Computed values

FeB-type HfSi | PET-OMATPES (a learned potential that was trained on r2SCAN), at its own relaxed structure and not DFT's | volume 16.9 Å³ per atom [expt.: volume = 16.97 Å³/atom (diffraction)]
Fe3Al (Fm-3m) | HSE06+D3 | lattice constant a 5.807 Å [expt.: a = 5.792 Å (BiF3 type (D03))]
monoclinic AuTeI (P2_1/c, No. 14) | PBE0 | energy of formation -0.17 eV per atom
orthorhombic Mg3B2O6 (Pnnm, No. 58) | r2SCAN+rVV10 | energy of formation -2.93 eV per atom
antifluorite Be2B | HSEsol | energy of formation 0.09 eV per atom [expt.: formation enthalpy = -16.7 kcal/mol, or -0.241 eV/atom (298 K)]
fluorite-type TbO2, 4f electrons not frozen in the core | HSEsol | computed band gap 2.70 eV [expt.: band gap = 2.0 eV (fluorite, powder, diffuse reflectance)]
rhombohedral MoLi2O4 (R-3, No. 148) | BEEF-vdW | volume 14.2 Å³ per atom [expt.: volume = 13.49 Å³/atom (150 K, diffraction)]
Ti2GeC MAX phase | r2SCAN+rVV10 | isotropic shear modulus 117 GPa | isotropic Young's modulus 285 GPa | isotropic Poisson's ratio 0.221 | elastic constant C11 311 GPa | elastic constant C12 84.1 GPa | elastic constant C13 106 GPa
hexagonal close-packed Ru | LAK | isotropic shear modulus 183 GPa | isotropic Young's modulus 455 GPa | isotropic Poisson's ratio 0.241 | elastic constant C11 531 GPa | elastic constant C12 170 GPa | elastic constant C13 158 GPa [expt.: shear modulus = 173 GPa (hcp), Young's modulus = 411.88 GPa, Poisson's ratio = 0.25 (hcp), C11 = 562.6 GPa (hcp, single crystal, 298 K, adiabatic), C12 = 187.8 GPa (hcp, single crystal, 298 K), C13 = 175 GPa (single crystal, 295 K, picosecond acoustics)]
L12 Pd3Sn (Pm-3m) | PET-OMat (a learned potential that was trained on PBE), at its own relaxed structure and not DFT's | volume 16.5 Å³ per atom [expt.: volume = 15.61 Å³/atom (diffraction)]
triclinic K2B4O7 (P-1, No. 2) | SCAN | volume 11.8 Å³ per atom [expt.: volume = 11.92 Å³/atom (diffraction)]
Pd3P2S8 (P-3m1) | DFT-PBEsol | computed least direct gap 1.65 eV